Computed values

Q: What does DD-RSH-CAM give for a neutral Zr antisite on the vanadium site (Zr_V) in ZrVO₄F in C2/m (28-site supercell) (remark: doubtful)?
A: The calculated max. energy gap near EF is 3.900 eV.

Q: What does DFT (LDA) give for MgB7 in C2/m?
A: The calculated max. energy gap near EF is 1.454 eV and the calculated energy of the lowest unoccupied state relative to the highest occupied state is 1.454 eV.
As measured, MgB7 (Imma) has a band gap of 1.9 eV (single crystal, UV-vis spectroscopy).

Q: What does r²SCAN+rVV10 give for a neutral O monovacancy (V_O) (next to 2 Al and 1 Te) in CoAl₂TeO₈ in Cmmm (24-site supercell)?
A: The calculated max. energy gap near EF is 0.286 eV and the calculated energy of the lowest unoccupied state relative to the highest occupied state is 0.286 eV.

Task: estimate the PBEsol0 result for Re substituting for Ca in CaGe2O5 in P-1 (1 in 4).
Answer: calculated max. energy gap near EF 2.073 eV, calculated energy of the lowest unoccupied state relative to the highest occupied state 1.111 eV, total magnetization of the cell 3 μB and maximum atom-resolved spin moment 1.763 μB

Q: What does DSH give for a neutral Sr monovacancy (V_Sr) in SrZrO₃ in C2/m (40-site supercell)?
A: The calculated max. energy gap near EF is 2.725 eV, the calculated energy of the lowest unoccupied state relative to the highest occupied state is 0.253 eV, the total magnetization of the cell is 2 μB and the maximum atom-resolved spin moment is 0.741 μB.

Task: estimate the DFT-HSE06 result for Sc₃Ga₂Al₃N₈ in P3m1.
Answer: calculated max. energy gap near EF 3.838 eV and calculated energy of the lowest unoccupied state relative to the highest occupied state 3.838 eV

Task: estimate the DFT-HSE06 result for a substitutional C impurity at the Si site (C_Si) in scheelite-type ZrSiO₄ (on 1 of 4 sublattice sites).
Answer: calculated max. energy gap near EF 5.486 eV and calculated energy of the lowest unoccupied state relative to the highest occupied state 5.486 eV
As measured, undoped ZrSiO4 (I41/amd) has a band gap of 7.1 eV (estimate from synchrotron-excited luminescence spectra).

Task: estimate the DFT (LDA) result for a neutral Al antisite on the In site (Al_In) (site 3 of 3) in In₃GaAl₄N₈ in Cm (32-site supercell).
Answer: calculated max. energy gap near EF 1.549 eV and calculated energy of the lowest unoccupied state relative to the highest occupied state 1.549 eV

Q: What does r²SCANh give for a substitutional Li impurity at the vanadium site (Li_V) in tetragonal zircon BiVO₄ (25% Li-doped)?
A: The calculated max. energy gap near EF is 1.801 eV and the calculated energy of the lowest unoccupied state relative to the highest occupied state is 1.801 eV.

Q: What does DFT (LDA) give for Sc₁₃Ag₁₃SO₂₅ in R3?
A: The calculated max. energy gap near EF is 2.051 eV and the calculated energy of the lowest unoccupied state relative to the highest occupied state is 2.051 eV.

Q: What does DFT-HSE06 give for a sheet of Mo2S3Te?
A: The calculated max. energy gap near EF is 1.878 eV and the calculated energy of the lowest unoccupied state relative to the highest occupied state is 1.878 eV.

Q: What does GW (G₀W₀@r²SCAN) give for Co substituting for Bi in rhombohedral Bi2Se3 in R-3m (1 in 14)?
A: The calculated max. energy gap near EF is 0.702 eV and the calculated energy of the lowest unoccupied state relative to the highest occupied state is 0.702 eV.
When undoped Bi2Se3 (quintuple-layer structure, R-3m) is measured, the band gap is 0.3 eV (ARPES).

Q: What does DSH give for wurtzite-stannite Cu₂ZnGeS₄ in Pmn2₁?
A: The calculated max. energy gap near EF is 2.361 eV and the calculated energy of the lowest unoccupied state relative to the highest occupied state is 2.361 eV.
As measured, it has a band gap of 2.1 eV (orthorhombic).

Task: estimate the MS0 result for ordered Cd₀.₇₅Hg₀.₂₅S in P-43m.
Answer: calculated max. energy gap near EF 1.050 eV and calculated energy of the lowest unoccupied state relative to the highest occupied state 1.050 eV

Task: estimate the DFT-r2SCAN result for a substitutional Se impurity at the Br site (Se_Br) in KHBr₂ in I4/mcm (on 1 of 16 sublattice sites).
Answer: calculated max. energy gap near EF 3.882 eV and calculated energy of the lowest unoccupied state relative to the highest occupied state 0.530 eV

Task: estimate the DD-r²SCANH result for SrLa2O4 in Cmcm.
Answer: calculated max. energy gap near EF 4.915 eV and calculated energy of the lowest unoccupied state relative to the highest occupied state 4.915 eV